Simulation summary

At the DFT-r2SCAN level, Ag2La [Imma, No. 74] shows a calculated energy gap of 0.00 eV.
At the DFT-HSE06 level, PdK2Cl4 [P4/mmm, No. 123] shows a calculated energy gap of 3.09 eV. As measured, it has an optical gap of 1.83 eV (single crystal, 8 K, optical absorption).
According to r2SCAN+U, Ta2Ti2K4O11 [Cm, No. 8] has a calculated energy gap of 3.25 eV.
According to DFT-r2SCAN, Cu2ReTi2 [I4/mmm, No. 139] has a calculated energy gap of 0.00 eV.
According to DFT-HSE06, MgPbGe2O6 [P-3, No. 147] has a calculated energy gap of 4.29 eV.
According to DFT-HSE06, Au2Cs3Br [Cmcm, No. 63] has a calculated energy gap of 1.90 eV.
At the DFT-HSE06 level, KCsTe [Pnma, No. 62] shows a calculated energy gap of 2.88 eV.
At the DFT-r2SCAN level, Ni3GeH [Pm-3m, No. 221] shows a calculated energy gap of 0.00 eV.
According to an optimally tuned hybrid, Ca(OH)2 [P-3m1] has a calculated energy gap of 8.20 eV.
At the DFT-HSE06 level, α-HfNI shows a calculated energy gap of 2.63 eV.
According to DFT-HSE06, demicheleite-(Cl) (BiSCl) has a calculated energy gap of 2.55 eV. Experiment gives it a band gap of 1.9 eV (powder).
At the r2SCAN+U level, magnesiochromite (Cr2MgO4) shows a calculated energy gap of 3.25 eV. Experimentally, Cr2MgO4 (Fd-3m) has an optical gap of 1.95 eV (nanostructure, diffuse reflectance).
At the DFT-r2SCAN level, W3HfO8 [P3m1, No. 156] shows a calculated energy gap of 1.14 eV.
According to DFT-HSE06, rhombohedral CeBaO3 has a calculated energy gap of 4.13 eV. Experimentally, CeBaO3 (perovskite, Pnma) has a band gap of 3.2 eV.
According to DFT-HSE06, Bi4Ba3Te6F6 [R-3m, No. 166] has a calculated energy gap of 1.12 eV.
According to r2SCAN+rVV10, Ni3SrO6 [P-31m, No. 162] has a calculated energy gap of 0.62 eV.